First-principles data

(001) BaIrIn2 surface (Cmcm, No. 63), 4.0-Å-thick slab / r2SCAN meta-GGA / average nearest-neighbor distance ⟨dNN⟩ 2.803 Å / distance between the top and bottom atomic planes of the slab 3.007 Å / minimum interatomic distance 2.729 Å
YRhZn3Cd (R3m) / DFT (PBEsol) / modulus of rigidity (Hill average) 56.99 GPa / modulus of elasticity (Hill average) 144.7 GPa / highest Gamma-point phonon wavenumber of the calculated cell 297.4 cm-1 / excess enthalpy over a mechanical mixture of F-43m YRhZn4 and F-43m YRhCd4 30.76 meV atom⁻¹ / Poisson's ratio νH in the Hill approximation 0.270 / longitudinal sound velocity vl (polycrystalline) 4.623 km/s
(100) CdSbP surface (C2, No. 5), 6.6-Å-thick slab / PET-OMAD-S (machine-learned potential) / specific surface energy 0.6 J m-2
TaWMo4Al2 (R-3m), (11-20) surface, 11.1 Å film / r2SCAN+SOC (remark: doubtful) / mean density of states in a window of roughly ±0.2 eV centred on EF 0.919 states/eV per atom
(010) MgRuIn2 surface (Cmcm, No. 63), 10.5-Å-thick slab / HSE12s / work function Φ 3.1 eV
alpha-As2Se3, Pb-for-As substitution (site 2 of 2), 1-in-16 replacement / r2SCAN+rVV10 (remark: doubtful) / substitution energy 0.1 eV
V2Te (P4/nmm, No. 129), Br-for-Te substitution, 1-in-8 replacement / rVV10 / substitution energy -0.3 eV
A15 Mo3Si / r2SCAN meta-GGA / volume per atom 15 Å3/atom [measured: volume 14.64 Å³/atom (diffraction)]
BaIrPtS4O2 (C2, No. 5) / optB86b-vdW (remark: doubtful: it includes the strain energy of another functional's geometry) / formation energy per atom -0.9 eV atom⁻¹
Ag3PSe4 (Pmn21, No. 31), Ir-for-P substitution, 1-in-4 replacement / r2SCAN meta-GGA / substitution energy 1.3 eV
Zn4S3Te (Amm2, No. 38), Bi-for-Te substitution, 1-in-4 replacement / r2SCAN meta-GGA / total magnetization of the cell 0.927 μB / highest spin magnetic moment among all atomic sites 0.198 μB
CuMn2Ge2 (P2/c, No. 13), As-for-Ge substitution (6-fold site), 1-in-12 replacement / DFT-LDA (remark: doubtful: it includes the strain energy of another functional's geometry) / substitution energy -0.1 eV
(001) Ti5NbAl6 surface (Immm, No. 71), 11.9-Å-thick slab / HSEsol / mean density of states in a window of roughly ±0.2 eV centred on EF 0.519 states/eV per atom
WPt3Cu2 (P4/mmm) / EAM (force field) (remark: doubtful: it relaxed to a cell whose proportions differ from the given one's by over 8%) / modulus of rigidity (Hill average) 50.97 GPa / modulus of elasticity (Hill average) 140.5 GPa / elastic tensor component C11 298.5 GPa / elastic tensor component C12 111.4 GPa / elastic tensor component C13 172.4 GPa / elastic tensor component C33 220.1 GPa
La2Cl5At (Pm) / DFT (PBEsol) / theoretical largest eigenvalue gap in the neighborhood of the Fermi level 2.803 eV / theoretical energy gap between occupied and unoccupied states 2.803 eV
CsCl-type MnPd, Nb-for-Pd substitution, 1-in-16 replacement / DFT (PBEsol) (remark: doubtful: the cell's symmetry or starting geometry may have kept it from a lower structure) / total magnetization of the cell 0.064 μB
CrIrGa2 (Fm-3m, No. 225), Rh-for-Ir substitution, 1-in-8 replacement / DFT (PBEsol) / mean density of states in a window of roughly ±0.4 eV centred on EF 0.637 states/eV per atom / spin polarisation in the vicinity of the Fermi level -27.14 % / total magnetization of the cell 23.39 μB / highest spin magnetic moment among all atomic sites 2.802 μB
Mg4RhAu2Ag (R-3m), Sn substituting for Mg (next to 3 Ag, 4 Au, 6 Mg and 1 Rh), 1 in 16 / optB88-vdW (remark: doubtful: it includes the strain energy of another functional's geometry) / substitution energy 0.9 eV
RbK2H2F (I4/mmm, No. 139) / PBEsol+D3(BJ) / theoretical largest eigenvalue gap in the neighborhood of the Fermi level 3.614 eV / theoretical energy gap between occupied and unoccupied states 3.614 eV
(001) TiNb2Ru6Al3 surface (Immm, No. 71), 6.5-Å-thick slab / MACE-MPA-0 (machine-learned potential) / specific surface energy 2.3 J m-2
Ag2PdF4, (010) film, about 9 Å thick (on the ordered crystal's own axes), with Br for the outermost F / r2SCAN meta-GGA / ionization potential (IP) 6.0 eV
B2 PdAl (Pm-3m), Fe substituting for Pd, 1 in 16 / MACE-MPA-0 (machine-learned potential) / substitution energy 1.1 eV
(11-20) TlCdAsBr6 surface (P312, No. 149), 10.4-Å-thick slab / r2SCAN+SOC (remark: doubtful: it includes the strain energy of another functional's geometry) / specific surface energy 0.1 J m-2
(0001) CrRu3 surface (P63/mmc, No. 194), 8.4-Å-thick slab / LDA+SOC (remark: doubtful: it includes the strain energy of another functional's geometry) / specific surface energy 2.9 J m-2